Calculated properties

Q: What does GGA-PBEsol give for LiB in P6<sub>3</sub>/mmc?
A: The formation energy is -0.14 eV/atom.

Experimentally, Zr5Al3 (I4/mcm) has a formation enthalpy of -384 kJ/mol (Knudsen effusion).
Task: estimate the DFT-LDA result for Zr<sub>5</sub>Al<sub>3</sub> in I4/mcm (remark: doubtful: it includes the strain energy of another functional's geometry).
Answer: formation energy -0.36 eV/atom

Q: What does HSE give for SrCaPb2Te4 in Imma (Imma order with 46% unlike pairs)?
A: The formation energy is -1.15 eV/atom.

Q: What does PET-OMAD-S (machine-learned potential) give for Cd<sub>2</sub>Mg<sub>8</sub>Se<sub>3</sub>STe<sub>6</sub> in Pm?
A: The formation energy is -0.88 eV/atom.

Task: estimate the GGA-PBEsol result for Pb<sub>3</sub>Sn<sub>2</sub>ZnS<sub>6</sub> in C2/m.
Answer: formation energy -0.50 eV/atom

Q: What does DFT-LDA give for Mg<sub>2</sub>TaN<sub>3</sub> in C2/c (remark: doubtful: it includes the strain energy of another functional's geometry)?
A: The formation energy is -1.39 eV/atom.

Q: What does DFT-LDA give for MoFeIr<sub>2</sub> in Pmmm (remark: not the ground state; doubtful: it includes the strain energy of another functional's geometry)?
A: The formation energy is -0.16 eV/atom.

Task: estimate the SevenNet-l3i5 (machine-learned potential) result for Ca<sub>8</sub>Mg<sub>6</sub>AlCd in Cmmm.
Answer: formation energy -0.13 eV/atom

Q: What does GGA-PBEsol give for In<sub>4</sub>Al<sub>2</sub>N<sub>3</sub>As<sub>3</sub> in P3m1?
A: The formation energy is -0.02 eV/atom.

Task: estimate the WC result for Zr<sub>2</sub>VAl<sub>3</sub> in R-3m (ferromagnetic configuration) (remark: doubtful: it includes the strain energy of another functional's geometry).
Answer: formation energy -0.41 eV/atom

Task: estimate the PBEsol+D3 result for SnZnSe<sub>2</sub> in P3m1.
Answer: formation energy -0.33 eV/atom

Q: What does SCAN+rVV10 give for InGa<sub>3</sub>PBi<sub>3</sub> in Pmm2 (remark: doubtful: it includes the strain energy of another functional's geometry)?
A: The formation energy is -0.03 eV/atom.

Task: estimate the optB88-vdW result for CoPd<sub>2</sub>NiSi<sub>4</sub> in Pm (remark: doubtful: it includes the strain energy of another functional's geometry).
Answer: formation energy -0.40 eV/atom

Q: What does HSE give for Ba<sub>2</sub>SrAlO in P4/mmm?
A: The formation energy is -1.11 eV/atom.

Task: estimate the MS-PBEl result for Ba3NbO5 in Immm (remark: doubtful: it includes the strain energy of another functional's geometry).
Answer: formation energy -2.63 eV/atom

Q: What does r²SCAN give for Be<sub>2</sub>Hg<sub>3</sub>Se<sub>2</sub>Te<sub>3</sub> in R3m?
A: The formation energy is -0.24 eV/atom.